PET-OMAD-S (machine-learned potential) predicts that hexagonal zinc telluride (ZnTe) (#180) has a lowest optical phonon at the zone centre (negative if imaginary) of 46.80 cm⁻¹.
vdW-DF2 gives NiAuSn8 (C222) (+4.5% uniaxial strain along [001]) a density of states within about 0.2 eV of the Fermi level of 0.431 states/eV per atom.
PBE gives rhombohedral ordered In0.5GaAl0.5O3 (#146) (biaxial ε_∥ = +1%, (0001) plane) (remark: doubtful) a hole mass (harmonic mean over directions) of 1.566 m_e.
SevenNet-0 (machine-learned potential) gives rhombohedral lead cadmium selenide (PbCdSe2) (#166) a volume of 26.6 Å³/atom.
PBE gives Cd4SSeTe2 (Pm) a volume of 31.9 Å³/atom.
PBEsol gives Ba3SrNb2O9 (P-3m1) (-1% uniaxial strain along [0001]) a mean transverse strain of 0.253 %.
PBEsol predicts that Ti2TaVO8 (Cmm2) has a formation energy of -2.91 eV/atom.
PBE+D3(BJ) predicts that hexagonal SbB7N8 (#187) has a density of states within about 0.4 eV of the Fermi level of 0.110 states/eV per atom.
PBE+D3(BJ) predicts that monoclinic ordered Hf0.6Zr0.4S2 (#12) (uniaxial strain ∥ [010]: -1%) has a longest distance from Zr to its first shell of neighbours of 2.560 Å and a mean transverse strain of 0.169 %.
PBE+D3(BJ) gives trigonal ordered NbWS0.5Se3.5 (#156) a density of states within about 0.4 eV of the Fermi level of 0.386 states/eV per atom.
GFN1-xTB (tight binding) predicts that ZrSe2 (P21/c) has an energy relative to the P42/nmc structure of -78.17 meV/atom.
r2SCAN predicts that trigonal tantalum molybdenum sulfide (Ta4MoS8) (#164) has a density of states within about 0.4 eV of the Fermi level of 0.463 states/eV per atom.
PBEsol predicts that zinc-blende ZnSe (F-43m) has a volume of 22.4 Å³/atom. In the lab, it shows a volume of 22.55 Å³/atom (diffraction).
PBE+U gives orthorhombic vanadium niobium oxide (VNbO4) (#65) (AFM stacking of FM (010) layers) a density of states within about 0.4 eV of the Fermi level of 0.565 states/eV per atom and a largest spin moment on one atom of 1.714 μB.
LDA gives cubic intermetallic Pt3Hg (#221) (biaxial ε_∥ = -0.8%, (111) plane) a density of states within about 0.2 eV of the Fermi level of 0.926 states/eV per atom, a mean Fermi velocity of 4.086 10⁵ m/s, an energy relative to the unstrained cell of 1.544 meV/atom and a mean in-plane stress, positive in tension of -2.421 GPa.
PBEsol gives orthorhombic lead scandium niobium oxide (Pb2ScNbO6) (#38) a volume of 13.7 Å³/atom.
PBE0@PBE gives hexagonal Ge2Sb2Te5 (P-3m1) (remark: doubtful: the k-points may have missed a band edge, or a crossing of bands) a calculated band gap of 1.02 eV. Measurements on it find an optical gap of 0.5 eV (hexagonal).
PBEsol gives rhombohedral ordered Al0.5Ga0.5N (#166) a calculated smallest direct gap of 2.809 eV.
revPBE gives NiPtF6 (R-3) a largest spin moment on one atom of 1.638 μB.
PBEsol predicts that delta2-MoN (uniaxial ε_[11-20] = +4.5%, ε_⊥ = 0) has a mean distance to the nearest neighbour of 2.179 Å, a shortest distance from N to its first shell of neighbours of 2.179 Å and a longest distance from N to its first shell of neighbours of 2.192 Å.
PET-MAD-S 1.6+D3(BJ) (machine-learned potential) predicts that trigonal ordered Sn0.5Si0.5C (#156) (uniaxial strain ∥ [0001]: -2%) has a volume of 12.9 Å³/atom.
PBE predicts that monoclinic iron nickel phosphide (FeNiP) (#6) (biaxial ε_∥ = +2%, (010) plane) has a longest distance from Fe to its first shell of neighbours of 2.724 Å and a strain normal to the (010) plane of -2.307 %.
PBEsol gives TaVO4 (Cmmm) a formation energy of -2.66 eV/atom.
r2SCAN predicts that Sr2BiTaO6 (P21/c) has a density of 7.357 g/cm³, a mean distance to the nearest neighbour of 2.141 Å, a lattice constant a of 8.808 Å, a lattice constant b of 5.711 Å, a lattice constant c of 5.933 Å and a β of the conventional cell of 90.54 °.